gaseous CFClI2 (name: chlorofluorodiiodomethane) was studied in binary-encounter-Bethe (BEB) theory on Hartree-Fock orbitals with an ωB97M-V threshold (remark: not checked against measurements), where its peak total electron-impact ionization cross section equals 15.0 Å² and its electron energy at the peak of the ionization cross section equals 66 eV.

CHC adsorbed on Al/Ru-terminated RuAl(110) (slab cell with a surface area of 1.01 nm²) was studied in r2SCAN+rVV10//rev-vdW-DF2 (remark: not checked against measurements; at best metastable in rev-vdW-DF2; a forced packing, past saturation; the slab's lower magnetic state isn't used), where its mean formation energy per adsorbate (8.9 per nm², against CH4(g) and H2(g)) equals 3.43 eV.

Within optB88-vdW//rev-vdW-DF2, CCHCHCCHC(ads) → CHCCHCHC(ads) + C(ads) on Ru(10-11) (remark: not checked against measurements) is found to have a reaction energy (each species adsorbed separately) of 0.00 eV.

An O atom (neighbours Ga at 1.86 Å (which has 4 O), Ga at 1.95 Å (5 O), Ga at 1.99 Å (3 O); 2.07 Å from the defect) at an O vacancy holding two H (charge 0; as two H on metals; the missing O was bonded to 3 Ga; nearest metals Ga at 1.6 Å, Ga at 2.2 Å, Ga at 3.1 Å, Zn at 3.2 Å and Ga at 3.3 Å) in amorphous Ga-Zn oxide (Ga:Zn = 2:1) was studied in r2SCAN (remark: not checked against measurements; a learned potential made the glass; with the core hole its sign may differ), where its initial-state O 1s binding-energy shift (relative to its element's mean in the defect-free film) equals 0.57 eV and its initial-state O 1s binding-energy shift (relative to the same atom without the defect) equals 0.70 eV.

the gas-phase dissociative ionization e⁻ + CrO2 → CrO + O⁺ + 2 e⁻ was studied in CCSD(T)//ωB97X-D3(BJ) (remark: not checked against measurements; some of this molecule's thresholds have a large triples correction), where its thermochemical threshold energy at 0 K equals 19.08 eV.

Measurements on Mo4P3 (Pnma) find a volume of 14.33 Å³/atom (diffraction). Mo4P3 (Pnma) was studied in rev-vdW-DF2, where its volume equals 14.4 Å³/atom.

Within r2SCAN, molecular N2 at an interstitial site in a-In-Zn-O (In:Zn atomic ratio 2:1) (at a site beside a void where it rests at charge 0 as an N2 molecule, with N bonded to Zn at 2.35 Å, and N bonded to Zn at 2.23 Å, Fermi level at the conduction band minimum, against N2 gas) (remark: a learned potential made the glass; not checked against measurements; without dispersion; one site in one model) is found to have a formation energy (charge 0) of 1.16 eV.

Within r2SCAN+rVV10//rev-vdW-DF2, Cp adsorbed on Al/Ni-terminated NiAl(110) precovered with 3.7 I per nm² (1.64 nm² cell) (remark: the same calculation in rev-vdW-DF2 missed its lab check on clean surfaces; the clean surface's cell may differ in width) is found to have a change in adsorption energy from the clean surface (positive if weaker) of -0.11 eV.